formula & space group & case & theory & theoretical band gap [eV] & experiment \\
\hline
tetragonal Al$_{7}$As$_{8}$Ga & P$\bar{4}$m2 & (001) biaxial strain, ε = +3% & DFT (LDA) & 1.13 & - \\
CoN2 & P-3m1 & on the lattice of CoO2 & DFT (LDA) & 0.00 & - \\
W3MoO12 & Pmmm & - & DFT-PBE & 0.37 & - \\
wurtzite-derived GeMgN$_{2}$ & - & +2% uniaxial deformation along [010] & DFT-PBEsol & 2.68 & GeMgN2 (Pna21): band gap 4.28 eV (film, optical transmittance) \\
GaTe & - & atomically thin sheet, -2% in-plane biaxial strain & HSE06@PBE & 2.22 & - \\
Tl2Ga2SeTe3 & Fmm2 & - & SCAN & 0.74 & - \\
IrSbSe & Pca21 & on the lattice of IrSbS & DFT-PBE & 0.73 & - \\
monoclinic CO$_{4}$Si & P2$_{1}$ & (001) biaxial strain, ε = -1.2% & HSE06@PBE & 8.52 & - \\
orthorhombic Hf$_{3}$O$_{8}$Zr & Amm2 & - & GW (G0W0@PBE) & 6.05 & - \\
orthorhombic AsCa$_{2}$Na$_{2}$Sb & Pmm2 & - & revPBE & 0.00 & - \\
2H-LiNbS$_{2}$ & P6$_{3}$/mmc & - & GW (G0W0@PBE) & 1.06 & - \\
orthorhombic FInO & Fddd & (010) biaxial strain, ε = -0.75% & HSE06@PBE & 2.94 & - \\
tetragonal Bi$_{2}$O$_{6}$RuV & P4/mmm & at 4 gigapascals & DFT-PBEsol & 0.00 & - \\
GeSe & - & atomically thin sheet, -1.5% in-plane biaxial strain & HSEsol & 0.96 & - \\
rhombohedral AlGaLa$_{2}$O$_{6}$ & R$\bar{3}$ & at 10 gigapascals & DFT-PBE & 4.35 & - \\
trigonal C$_{7}$GeSi$_{6}$Sn$_{2}$ & P3m1 & - & GFN1-xTB (tight binding) & 0.00 & - \\
rhombohedral InLaO$_{3}$ & R$\bar{3}$c & -2% uniaxial deformation along [0001] & DFT (LDA) & 2.93 & - \\
hexagonal Al$_{2}$ISb & P$\bar{6}$m2 & - & rev-vdW-DF2 & 0.00 & - \\
hexagonal MoSe$_{8}$W$_{3}$ & P$\bar{6}$m2 & +1.5% uniaxial deformation along [1$\bar{1}$00] & HSE06@PBE & 1.32 & - \\
spinel ZnGa2O4 & Fd-3m & +3.6% uniaxial strain along [111] & DFT-PBEsol & 2.23 & - \\
rhombohedral N$_{2}$TiW & R$\bar{3}$m & in the unit cell of TiNbN$_{2}$ & DFT (LDA) & 0.00 & - \\
Sn3Si2 & Cm & -1% biaxial strain in the (001) plane & DFT-r2SCAN & 0.27 & - \\
β-GaS & P63/mmc & +2% biaxial strain in the (0001) plane & PBE+D3(BJ) & 1.12 & unstrained GaS (P63/mmc): band gap 2.5 eV \\
PbSiGe2 & P-4m2 & +1% biaxial strain in the (001) plane, other dimensions held & DFT-PBEsol & 0.00 & - \\
chalcopyrite BeSiAs2 & I-42d & - & HSE06@PBE & 1.67 & - \\
hexagonal C$_{3}$Mo$_{2}$SiTi$_{2}$ & P6$_{3}$/mmc & (0001) biaxial strain, ε = -1.6% & DFT (LDA) & 0.00 & - \\
orthorhombic As$_{4}$GeRb$_{2}$Zn$_{3}$ & C222 & (001) biaxial strain, ε = -2% & MS2 & 0.00 & - \\
YAlO3 & R-3c & - & HSE06@PBE & 7.05 & - \\
MgCdS2 & R-3m & +0.75% biaxial strain in the (0001) plane & PBE0@PBE & 2.99 & - \\
rock-salt VC & Fm-3m & - & WC & 0.00 & band gap 0 eV (NaCl type, a metal, no gap) \\
K6MnO4 & P63mc & spins alternating (0001) planes & PBE+U & 0.74 & - \\
hexagonal FeGe$_{2}$Mn & P6/mmm & - & DFT (LDA) & 0.00 & - \\